DFT results

Al5In3P2As2Sb4 [Cm] (-0.8% biaxial strain in the (010) plane) was studied in PBEsol, where its a-axis lattice constant equals 13.88 Å, its unit-cell edge length b equals 8.464 Å, its lattice parameter c equals 10.05 Å, its calculated density equals 4.576 g/cm3, its nearest-neighbor distance averaged over all atoms equals 2.510 Å and its shortest bond length from In to its first coordination sphere equals 2.539 Å.
ZrSiC₂ [P6₃mc] was studied in PBEsol, where its a-axis lattice constant equals 3.284 Å, its lattice parameter c equals 11.23 Å, its calculated density equals 4.540 g/cm3 and its nearest-neighbor distance averaged over all atoms equals 1.970 Å.
Hf₄CN₂ [I-4m2] was studied in PBEsol, where its a-axis lattice constant equals 4.514 Å, its lattice parameter c equals 9.105 Å, its calculated density equals 13.50 g/cm3, its nearest-neighbor distance averaged over all atoms equals 2.220 Å, its shortest bond length from N to its first coordination sphere equals 2.169 Å and its maximum distance from N to its first-shell neighbors equals 2.276 Å.
KScHf₂O₆ [P4/mmm] was studied in r²SCAN, where its a-axis lattice constant equals 4.022 Å, its lattice parameter c equals 8.114 Å, its calculated density equals 6.795 g/cm3 and its nearest-neighbor distance averaged over all atoms equals 2.166 Å.
Within PBE, Pd₂NiCu₂ [P4/mmm] is found to have an a-axis lattice constant of 3.027 Å and a lattice parameter c of 14.36 Å.
Within PBE+D3(BJ), monoclinic InSe [C2/m] (+2.25% biaxial strain in the (010) plane) is found to have an a-axis lattice constant of 12.16 Å, a unit-cell edge length b of 4.083 Å, a lattice parameter c of 4.604 Å, a calculated density of 6.023 g/cm3, a nearest-neighbor distance averaged over all atoms of 2.722 Å and a shortest bond length from In to its first coordination sphere of 2.722 Å. When unstrained InSe (phase not stated) is measured, the density is 5.55 g/cm³.
Bi₂Sb₂SeTe₅ [Cm] was studied in PBE+D3(BJ), where its a-axis lattice constant equals 19.99 Å, its unit-cell edge length b equals 4.293 Å, its lattice parameter c equals 7.434 Å, its calculated density equals 7.235 g/cm3, its nearest-neighbor distance averaged over all atoms equals 2.986 Å and its cell angle beta (conventional cell) equals 97.37 deg.
Within r²SCAN+D3(BJ), 2H-tungsten disulfide [P6₃/mmc] is found to have an a-axis lattice constant of 3.167 Å, a lattice parameter c of 12.41 Å, a calculated density of 7.638 g/cm3, a nearest-neighbor distance averaged over all atoms of 2.404 Å, a shortest bond length from S to its first coordination sphere of 2.404 Å and a maximum distance from S to its first-shell neighbors of 2.404 Å. In experiments on it, a = 3.153, c = 12.323 Å (2H) and the density is 7.5 g/cm³ (C7).
FeNiB₂ [Pmc2₁] (-0.75% uniaxial strain along [100]) was studied in PBE, where its a-axis lattice constant equals 3.029 Å, its unit-cell edge length b equals 3.944 Å, its lattice parameter c equals 5.279 Å, its calculated density equals 7.172 g/cm3, its nearest-neighbor distance averaged over all atoms equals 1.957 Å and its shortest bond length from Ni to its first coordination sphere equals 2.100 Å.
LiCr₃O₆ [P2] was studied in PBE+U, where its a-axis lattice constant equals 5.160 Å, its unit-cell edge length b equals 8.695 Å, its lattice parameter c equals 5.308 Å and its cell angle beta (conventional cell) equals 109.7 deg.
AlB2-type hafnium diboride was studied in PBEsol, where its a-axis lattice constant equals 3.130 Å, its lattice parameter c equals 3.459 Å, its calculated density equals 11.32 g/cm3 and its nearest-neighbor distance averaged over all atoms equals 2.039 Å. When HfB2 (P6/mmm) is measured, a = 3.142, c = 3.477 Å (powder, 300 K, X-ray diffraction) and the density is 10.96 g/cm³ (hexagonal).
NiCoO₂ [R-3m] was studied in PBEsol, where its a-axis lattice constant equals 2.781 Å, its lattice parameter c equals 16.69 Å, its calculated density equals 6.671 g/cm3, its nearest-neighbor distance averaged over all atoms equals 1.820 Å, its shortest bond length from Co to its first coordination sphere equals 1.882 Å and its maximum distance from Co to its first-shell neighbors equals 1.882 Å.
V2NbMoO8 [Cmmm] (+2% biaxial strain in the (100) plane) was studied in PBE, where its a-axis lattice constant equals 6.589 Å, its unit-cell edge length b equals 6.898 Å, its calculated density equals 5.154 g/cm3, its nearest-neighbor distance averaged over all atoms equals 1.996 Å and its lattice strain perpendicular to the (100) planes equals -0.637 %.
Within PBEsol, CuInSn₂O₆ [Pmm2] (-1.2% uniaxial strain along [001]) is found to have an a-axis lattice constant of 3.437 Å, a unit-cell edge length b of 7.927 Å, a lattice parameter c of 5.043 Å, a calculated density of 6.186 g/cm3, a nearest-neighbor distance averaged over all atoms of 2.001 Å and a shortest bond length from Sn to its first coordination sphere of 1.953 Å.
Within PBEsol, Al₃PAs₂ [Cmc2₁] (-1.5% uniaxial strain along [010]) is found to have an a-axis lattice constant of 11.93 Å, a unit-cell edge length b of 6.747 Å, a lattice parameter c of 6.512 Å, a calculated density of 3.317 g/cm3, a nearest-neighbor distance averaged over all atoms of 2.388 Å and a shortest bond length from P to its first coordination sphere of 2.359 Å.
orthorhombic GeS [Pnma] was studied in rev-vdW-DF2, where its a-axis lattice constant equals 10.56 Å, its unit-cell edge length b equals 3.685 Å, its lattice parameter c equals 4.277 Å, its calculated density equals 4.176 g/cm3, its nearest-neighbor distance averaged over all atoms equals 2.461 Å and its shortest bond length from Ge to its first coordination sphere equals 2.461 Å. As measured, GeS (Pnma) has a = 10.481, b = 3.646, c = 4.299 Å (diffraction, on the paper's own axes) and a density of 4.2 g/cm³ (orthorhombic, B16 type).
Within PBE, TiV₂WN₄ [Pmm2] is found to have an a-axis lattice constant of 2.818 Å, a unit-cell edge length b of 5.456 Å, a lattice parameter c of 4.864 Å, a calculated density of 8.650 g/cm3, a nearest-neighbor distance averaged over all atoms of 2.108 Å and a shortest bond length from W to its first coordination sphere of 2.093 Å.
Within PBEsol, ilmenite-type magnesium metagermanate [R-3] (at 3 GPa) is found to have an a-axis lattice constant of 4.939 Å, a lattice parameter c of 13.66 Å, a calculated density of 5.004 g/cm3 and a nearest-neighbor distance averaged over all atoms of 1.893 Å. In experiments on MgGeO3 (R-3) at ambient pressure, a = 4.937, c = 13.741 Å (298 K, X-ray powder diffraction). In experiments on MgGeO3 (ilmenite, R-3) at ambient pressure, the density is 4.97 g/cm³.
ErNi3P2 [P6/mmm] was studied in PBE, where its a-axis lattice constant equals 5.170 Å and its lattice parameter c equals 3.498 Å.
Within PBE, CuZn₂Te₃ [P3m1] (at 2 GPa) is found to have an a-axis lattice constant of 4.240 Å, a lattice parameter c of 10.42 Å, a calculated density of 5.907 g/cm3, a nearest-neighbor distance averaged over all atoms of 2.590 Å and an average Cu-site bond length (4 nearest neighbors) of 2.562 Å.
Pt3Cu2Hg3 [P4mm] (-1% biaxial strain in the (001) plane) was studied in PBEsol, where its a-axis lattice constant equals 4.018 Å, its lattice parameter c equals 8.002 Å, its calculated density equals 16.89 g/cm3, its nearest-neighbor distance averaged over all atoms equals 2.726 Å, its shortest bond length from Hg to its first coordination sphere equals 2.811 Å and its maximum distance from Hg to its first-shell neighbors equals 3.149 Å.
Na₃CrCo₂O₆ [C2/m] was studied in PBE+U, where its a-axis lattice constant equals 5.110 Å, its unit-cell edge length b equals 8.852 Å, its lattice parameter c equals 5.573 Å and its cell angle beta (conventional cell) equals 107.8 deg.
Zr₂Mo₂C₃Si [P6₃mc] (+0.75% uniaxial strain along [1-100]) was studied in r²SCAN, where its a-axis lattice constant equals 3.222 Å, its lattice parameter c equals 23.09 Å, its calculated density equals 7.046 g/cm3, its nearest-neighbor distance averaged over all atoms equals 2.262 Å, its shortest bond length from Mo to its first coordination sphere equals 2.163 Å and its maximum distance from Mo to its first-shell neighbors equals 2.243 Å.
Within PBEsol, CrWVO₆ [P-42₁m] is found to have an a-axis lattice constant of 4.597 Å, a lattice parameter c of 8.738 Å, a calculated density of 6.884 g/cm3, a nearest-neighbor distance averaged over all atoms of 1.931 Å, a shortest bond length from W to its first coordination sphere of 1.925 Å and a maximum distance from W to its first-shell neighbors of 1.953 Å.